DFT results

trigonal Hg2SeTe [P3m1] (+2.4% uniaxial strain along [11-20], other dimensions held) was studied in DFT-PBEsol, where its average distance from each atom to its closest neighbor equals 2.718 Å, its minimum first-shell coordination distance d_min of Te equals 2.809 Å and its maximum distance from Te to its first-shell neighbors equals 2.850 Å.

sodalite-type MgO (-2% biaxial strain in the (001) plane) was studied in PBE0, where its calculated Eg^dir equals 5.101 eV. When unstrained MgO (Fm-3m) is measured, the band gap is 7.7 eV (approximate).

triclinic SnGeSi2O8 [P1] (+0.5% biaxial strain in the (001) plane) was studied in DFT-PBE (remark: doubtful), where its direction-averaged hole mass mh (harmonic mean) equals 3.073 mₑ.

Within EAM (force field), L10 PdFe is found to have a volume of 13.4 Å³ per atom.

hexagonal ZrMoS4 [P-6m2] was studied in GFN1-xTB (tight binding) (remark: doubtful: it relaxed to a cell whose proportions differ from the given one's by over 8%), where its compression modulus equals 53 GPa.

Within PBE+D3, Sn3N4 [P31c] is found to have an electron effective mass m* of 0.10 mₑ.

rhombohedral PtNi3Sn4 [R3m] was studied in DFT-r2SCAN (remark: doubtful: it includes the strain energy of another functional's geometry), where its formation energy from the elements equals -0.14 eV per atom.

trigonal Na2SeO3 [P321] (+2.25% biaxial strain in the (0001) plane) was studied in DFT (LDA), where its direction-averaged hole mass mh (harmonic mean) equals 6.972 mₑ.

tetragonal Ba2ZrTiO6 [P4mm] (+3% biaxial strain in the (001) plane) was studied in B3LYP, where its calculated band gap Eg equals 4.15 eV. In experiments on unstrained Ba2ZrTiO6 (alloy, Pm-3m), the band gap is 3.3 eV (diffuse reflectance).

trigonal ScGe2SbTe5 [P3m1] (-0.8% uniaxial strain along [1-100]) was studied in DFT (LDA), where its strain energy Es equals 0.360 meV per atom and its uniaxial stress σ (positive in tension) equals -0.533 GPa.

Within DFT-PBEsol, GaNbO4 [P21/c] is found to have a formation energy from the elements of -2.25 eV per atom.

tetragonal Ti3Hf2C2N3 [I4/mmm] (+0.8% biaxial strain in the (001) plane) was studied in DFT (LDA), where its volume equals 10.5 Å³ per atom.

Within DFT-PBEsol, monoclinic LaYCo4Au4As4 [Pm] (-1% uniaxial strain along [100]) is found to have a maximum distance from La to its first-shell neighbors of 3.487 Å and a mean lateral strain ε_lat of 0.369 %.

Within rev-vdW-DF2, hexagonal AlB5N6 [P-62m] (-1.5% uniaxial strain along [1-100]) (remark: doubtful) is found to have an electron effective mass m* of 1.01 mₑ.

A two-dimensional structure of MgPbO2 (-1.5% biaxial strain in its plane) was studied in PBE+D3, where its calculated Eg^dir equals 3.364 eV.

tetragonal Cs2AgFeCl6 [P4/mmm] was studied in SevenNet-0 (machine-learned potential), where its formation energy from the elements equals -1.29 eV per atom.